Crystal; Symmetry; System; Functional; Remark; Result; experiment
monoclinic Cs₃VF₈; Cm, no. 8; -; r2SCAN+U; -; "calculated smallest direct band-gap energy E_g,dir 1.26 eV; calculated E_g (with SOC) 1.25 eV"; -
BiIrO4; P21/c; -; r2SCAN, from the optical spectrum; -; ω_p,intra 1.10 eV; -
tetragonal In₄Se; I4/m, no. 87; -; HSE06+D3; -; net magnetic moment μ 0.0 μB per atom; -
monoclinic hafnium trisulfide; P2₁/m, no. 11; -; r2SCAN+rVV10; -; highest principal lattice thermal conductivity (LTC) at room temperature from an r2SCAN phonon BTE calculation 24.41 W/mK; -
orthorhombic BaCu₃Ga₂; Cmcm, no. 63; -; r2SCAN; -; "theoretical density 7.04 g/cm^3; formation energy with respect to competing phases 41 meV atom⁻¹; cohesive energy E_c 3.48 eV/atom; N(E_F) 0.44 per eV per atom"; -
tetragonal BaAg₂Sn₂(112) slab; I4/mmm, no. 139; -; r2SCAN+rVV10; -; work function Φ 4.0 eV; -
B2 nickel monoaluminide; -; -; phonons alone in r2SCAN, at 300 K; -; "electron MFP at room temperature (r²SCAN, incl. SOC correction if any) 18.9 nm; ρ_ph(300 K) from r2SCAN with any SOC correction 5.48 μΩ cm"; -
LiLa3Se4; Cmmm; -; r2SCAN+rVV10; -; "difference in reflectivity between polarization directions at a wavelength of 633 nm 4 points; a* − b* -4.8"; -
galena (PbS); Fm-3m; -; rev-vdW-DF2; -; "theoretical density 7.48 g/cm^3; formation energy with respect to competing phases -317 meV atom⁻¹"; density = 7.5 g/cm³ (cubic)
MgVO3; P-1; -; r2SCAN+U; -; E_f -2.7 eV/atom; -
rhombohedral AlSiTe; R3̄m, no. 166; -; HSE06; -; calculated bandgap 1.5 eV; -
rock-salt scandium monosulfide; Fm3̄m, no. 225; spin-orbit: if heavy; linear response in r2SCAN; -; EPC constant λ 0.89; electron–phonon coupling constant = 0.61 (rocksalt, ceramic, by McMillan's formula, specific heat with McMillan formula)
tetragonal BaCu₄O₄; P4/nbm, no. 125; -; r2SCAN, for the best-conducting or the mean polarisation; above a zero of ε1 at 0.64 eV that is too damped to count; energy of the lowest-lying plasmon mode for the most conducting or the mean polarization 20.54 eV; -
LiLuS2; R-3m; -; Boltzmann equation in r2SCAN; -; mean relative phonon linewidth at room temperature (r2SCAN) 8.6 %; -
cubic DyRuGa₃; Pm3̄m, no. 221; -; r2SCAN; -; "theoretical density 9.10 g/cm^3; formation energy with respect to competing phases 3 meV atom⁻¹; N(E_F) 0.33 per eV per atom"; -
monoclinic Ag₂HgSiSe₃S; Cm, no. 8; -; r2SCAN+rVV10; -; net magnetic moment μ 0.0 μB per atom; -